Simulation summary

compound; space group; case; theory; remark; result; experiment
ordered In0.5Ga0.5N; R3m, #160; (0001) plane strained biaxially by -3.6%; r²SCAN; -; calculated bandgap 0.37 eV; In0.5Ga0.5N (alloy, wurtzite, P63mc): band gap 1.75 eV (film, 295 K, optical absorption)
IrRh2Al; P4/mmm; -; GGA-PBE; -; Fermi velocity averaged over the Fermi surface 3.730 10⁵ m/s; -
AgP3; Pm-3m, #221; -; LDA; doubtful; "density of states within about 0.2 eV of the Fermi energy 0.511 states/eV per atom; Fermi velocity averaged over the Fermi surface 7.256 10⁵ m/s"; -
GeScSbSe4; I-4m2, #119; -; LDA; doubtful: it includes the strain energy of another functional's geometry; E_form -0.66 eV/atom; -
RbBiO3; Pm-3m, #221; -; LDA; -; "ν_VRH 0.186; isotropic aggregate VP 5.091 km s⁻¹; aggregate shear-wave velocity VS 3.160 km s⁻¹; elastic Debye temperature θD 417.7 K"; -
C11b Hf2Cu; -; -; GGA-PBE; -; wavenumber of the lowest-lying optical phonon at the Brillouin zone centre (negative if imaginary) 122.6 cm^-1; -
NaLiMn4S8; F-43m; -1% biaxial strain in the (110) plane; GGA-PBEsol; -; "ρ_calc 3.491 g/cc; average nearest-neighbor distance 2.326 Å; shortest Na nearest-neighbour distance 2.452 Å; maximum distance from Na to its first-shell neighbors 2.470 Å; εzz (z normal to the (110) plane) 1.268 %"; -
NbW2Mo; Pm; -; GGA-PBE; -; average volume per atom 16.5 Å³/atom; -
InGa3Se3S; P3m1, #156; -; LDA; -; E_form -0.57 eV/atom; -
WAl; Cmme, #67; -; PET-OMat-S (machine-learned potential); -; average volume per atom 15.9 Å³/atom; -
diamond-cubic Ge; Fd-3m; -; GGA-PBEsol; -; "polycrystalline shear modulus in the Voigt-Reuss-Hill approximation 46.04 GPa; Young's modulus (Voigt–Reuss–Hill average) 113.0 GPa; stiffness matrix element C11 111.6 GPa; stiffness matrix element C44 58.93 GPa; ν_VRH 0.228; empirical Vickers hardness estimate 6.952 GPa"; shear modulus 56.6 GPa (diamond, isotropic polycrystal average), Young's modulus 132 GPa, C11 129 GPa (diamond), C44 67 GPa (single crystal, 293 K, ultrasonic), Poisson's ratio 0.27 (298 K), Knoop hardness 780 kgf/mm² (diamond, 300 K)
ordered HgSe0.5S0.5; P-4m2, #115; (100) plane strained biaxially by -3.6%; LDA; without LO-TO splitting; highest optical phonon frequency at Γ 259 cm^-1; -